Calculated properties

According to r2SCAN, HfNbO4 (space group I-4m2) (external pressure of 12 GPa) has an a-axis length of 3.970 Å, a c lattice constant of 9.666 Å, a calculated density of 7.312 g/cm³, a mean distance to the closest neighbouring atom of 2.015 Å, a minimum distance from Hf to its nearest neighbors of 2.021 Å and a longest Hf bond length in the first coordination shell of 2.104 Å. According to PBEsol, ordered In2Si0.5Ge0.5STe2 (space group Amm2) (external pressure of 1 GPa) has a mean density of states in a window of roughly ±0.4 eV centred on EF of 0.393 states/eV per atom. At the MS1 level, AlLaSn (space group P-6m2) (remark: doubtful) shows an average electron speed at the Fermi level of 3.637 10⁵ m/s. According to r2SCAN, lithium indium disulfide (space group R-3m) has a ΔHf of -1.1 eV atom⁻¹. According to LDA, BeMgSe2 (space group I-42d) has a ΔHf of -1.0 eV atom⁻¹. According to HSE06, Hf3S8Sr2 (space group C2/m) has a calculated bandgap energy of 2.6 eV. According to DD-r²SCANH, cubic boron monoarsenide (space group F-43m) has a calculated bandgap energy of 1.9 eV. In the lab, it shows a band gap of 1.83 eV (zincblende, single crystal, UV-Vis transmission). According to r2SCAN, ZrAu2In (space group Pmmm) (on the lattice of ZrIr2In) has a mean distance to the closest neighbouring atom of 2.833 Å and a mean Au-site bond distance (CN = 12) of 2.919 Å. According to PET-OMat-S (machine-learned potential), AsB4P2Sb (space group P-4m2) has a bulk modulus K of 130 GPa. According to PBEsol, Al2Cu3IrTa2 (space group P4mm) has a mean density of states in a window of roughly ±0.2 eV centred on EF of 0.460 states/eV per atom, a polycrystalline shear modulus in the Voigt-Reuss-Hill approximation of 91.23 GPa, a polycrystalline Young's modulus (Hill) of 235.5 GPa, a C11 of 294.9 GPa, a C12 of 146.3 GPa and a C13 of 146.7 GPa. According to r2SCAN, SnGeO4 (space group I-4m2) (at 20 GPa) has a dilatation ΔV/V of -8.896 %. At the HSE06 level, Ag2Bi2F4SSe (space group Amm2) shows a mean separation ⟨d⟩ between selenium and its 2 closest neighbors of 2.459 Å.